According to LDA, In6Al (No. 12) (remark: doubtful: it includes the strain energy of another functional's geometry) has an E_form of 0.09 eV/atom. At the PBE level, GeSi2 (C2/m) shows an E_form of 0.02 eV/atom. According to PBE, HfTiN2 (P4/mmm) has an E_form of -1.72 eV/atom. According to PBE, CaFI (No. 194) has an E_form of -2.68 eV/atom. At the PET-OMat-S (machine-learned potential) level, Hf5Zr3Si8 (No. 5) shows an E_form of -0.86 eV/atom. At the optB86b-vdW level, InGaS2 (No. 187) (remark: doubtful: it includes the strain energy of another functional's geometry) shows an E_form of -0.66 eV/atom. At the PBEsol level, a sheet of Mo2Se2STe shows an E_form of -0.64 eV/atom. According to WC, B20 nickel monosilicide (No. 198) (remark: doubtful: it includes the strain energy of another functional's geometry) has an E_form of -0.49 eV/atom. In experiments on NiSi (Pnma), the formation enthalpy is -86.3 kJ/mol. At the PBEsol level, Cd2ZnTe3 (No. 44) shows an E_form of -0.38 eV/atom. According to optB88-vdW, an ultrathin sheet of InSb3SeTe5 (No. 6) (number of layers: 1) (remark: doubtful: it includes the strain energy of another functional's geometry) has an E_form of -0.10 eV/atom. According to PET-OMat-S (machine-learned potential), Sc3Al2N5 (No. 71) has an E_form of -1.61 eV/atom. At the r2SCAN+SOC level, TaNbW2S4Se4 (No. 187) (remark: doubtful: it includes the strain energy of another functional's geometry) shows an E_form of -0.89 eV/atom. According to PBE, Pt3NiSi4 (No. 36) (remark: doubtful: it includes the strain energy of another functional's geometry) has an E_form of -0.62 eV/atom. According to PBEsol, Si4SnGe3 (No. 221) has an E_form of 0.32 eV/atom. At the PBE level, VMoCo2Ni2 (No. 5) shows an E_form of -0.09 eV/atom. According to PET-OMAD-S+D3(BJ) (machine-learned potential), AlInPAs (No. 24) has an E_form of -0.29 eV/atom. According to vdW-DF-C09, Y2Sc2AlInN6 (No. 8) (remark: doubtful: it includes the strain energy of another functional's geometry) has an E_form of -1.71 eV/atom. At the PET-OMAD-S (machine-learned potential) level, LiGeSiN3 (Cm) shows an E_form of -0.87 eV/atom. According to vdW-DF2, GeSi3C6 (No. 8) (remark: doubtful: it includes the strain energy of another functional's geometry) has an E_form of 0.68 eV/atom. According to PBEsol, Y2TiAlN4 (P-42m) has an E_form of -1.38 eV/atom. At the PBE+D3 level, an ultrathin sheet of BiSbTe3 (No. 12) (number of layers: 1) shows an E_form of -0.12 eV/atom. At the PBE level, FeCo2Sn3 (No. 51) shows an E_form of -0.05 eV/atom. According to MS2, In6AlGaP8 (No. 1) (remark: doubtful: it includes the strain energy of another functional's geometry) has an E_form of -0.31 eV/atom. At the PBEsol level, InGaSb2 (No. 31) shows an E_form of -0.07 eV/atom.